Task: estimate the r2SCAN+rVV10 result for CsMgSb (P63/mmc) (remark: without LO-TO splitting).
Answer: highest Γ-point phonon frequency 267 cm⁻¹

Task: estimate the DFT (r2SCAN) result for Sn2ZnBeSb4 (I-42m, #121).
Answer: density 5.55 g/cc, decomposition energy (negative if stable) 5 meV per atom and atomization energy per atom 2.80 eV atom⁻¹

Q: What does optB86b-vdW give for ThNBr (P4/nmm, #129)?
A: The magnetic moment is 0.00 μB/atom.

Task: estimate the r2SCAN+rVV10 result for AuTlSe (P4/nmm, #129).
Answer: heat of formation -0.10 eV atom⁻¹

Q: What does DFT (r2SCAN) give for AgAc3GeO7 (P6_3, #173)?
A: The density is 8.47 g/cc and the atomization energy per atom is 5.88 eV atom⁻¹.

Task: estimate the hybrid DFT (HSE06) result for HfThN2F2 (P2_1, #4).
Answer: theoretical lowest direct bandgap 4.27 eV and density 8.48 g/cc

Q: What does r2SCAN with spin-orbit coupling give for SnBa3KSb (Pmc2_1, #26)?
A: The E_g (r2SCAN+SOC) is 0.50 eV.

Q: What does DFT (r2SCAN) give for FeBiS (P2_1/c, #14)?
A: The density is 8.15 g/cc, the decomposition energy (negative if stable) is 235 meV per atom, the atomization energy per atom is 3.43 eV atom⁻¹ and the D(E_F) is 0.56 per eV per atom.

Q: What does hybrid DFT (HSE06) give for PdK2F6 (P-3m1, #164)?
A: The theoretical band-gap energy is 4.39 eV.

Q: What does r2SCAN+rVV10, averaged at 300 K give for orthorhombic SiSe2 (Ibam)?
A: The avg. m_h* is 1.49 m_0.

Task: estimate the PBEsol, at 300 K with vibrations result for Ir4Rh5Ti (R-3m, #166).
Answer: finite-temperature volume V at 300 K (DFT-PBEsol, vibrations included) 13.90 Å3/atom

Q: What does HSE06 with spin-orbit coupling give for Cs2GeI4 (Fmm2, #42)?
A: The fraction of the CBM spin texture along a single axis (HSE06) is 100 %, the HSE06 spin-splitting energy ΔE at the CBM is 6 meV, the HSE06 band gap including spin-orbit coupling is 1.29 eV, the uniaxial share of the spin texture around the valence band maximum, calculated with HSE06 is 99 %, the HSE06 spin splitting at the valence band maximum is 0.000 meV and the α_R (CBM, HSE06) is 0.45 eV Å.

Task: estimate the r2SCAN+rVV10 result for CsSnSb (P63mc).
Answer: heat of formation -0.45 eV atom⁻¹

Task: estimate the DFT (r2SCAN) result for Tl2Pd3Se2 (R-3m, #166).
Answer: smallest principal value of the phonon-limited resistivity tensor at 300 K 77.73 μΩ cm

Task: estimate the r2SCAN+rVV10 result for orthorhombic perovskite SnSrO3 (Pnma, #62).
Answer: average volume per atom 13.1 Å3/atom
Experimentally, it has a volume of 13.13 Å³/atom (diffraction).

Task: estimate the DFT (r2SCAN) result for elpasolite LuKCs2F6.
Answer: frequency of the highest optical mode at q = 0 neglecting LO–TO splitting 499 cm⁻¹

Task: estimate the r2SCAN+rVV10 result for Zr2CH2 (P-3m1).
Answer: bandwidth of hyperbolic dispersion 0.00 eV, chroma C* 6, L* 76, CIELAB red–green component 0.00, CIELAB yellow-blue coordinate b* 6 and lowest principal plasma energy 4.29 eV

Q: What does DFT (r2SCAN) give for LiAsO2 (Iba2)?
A: The decomposition energy (negative if stable) is 23 meV per atom.

Q: What does HSE06, on the structure from r2SCAN, of the electrons alone, at long wavelengths give for ZnGeP2O7 (P3, #143)?
A: The birefringence at the HSE06 level is 0.030 and the n_HSE06 is 1.574.

Task: estimate the an independent-particle absorption spectrum (r2SCAN+rVV10, shifted to HSE06's gap) result for K2ZrS3 (Cmc21) (gap: HSE06, wavelength: 589, thickness: 500).
Answer: theoretical offset of the absorption edge above E_g 0.05 eV, variation of the optical absorption onset with polarisation 1.02 eV, absorption coefficient at 589 nm 0.00 per μm, theoretical maximum solar cell efficiency for a film 500 nm thick 7.5 %, index of refraction at 589 nm 2.23 and optical anisotropy Δn (589 nm) 0.230

Task: estimate the DFT (PBE) result for Ra2Pd2Ag (Immm).
Answer: average volume per atom 29.1 Å3/atom

Q: What does DFT (r2SCAN) give for Pd3Te2 (Cmcm, #63)?
A: The average volume per atom is 19.8 Å3/atom.

Task: estimate the DFT (r2SCAN) result for NbLaO4 (P2_1/c, #14).
Answer: shear modulus 60 GPa and elastic modulus 156 GPa

Q: What does phonons alone in r2SCAN, at 300 K give for Pb4MgLi3 (Im-3m, #229)?
A: The electron MFP at 300 K from r²SCAN is 5.8 nm.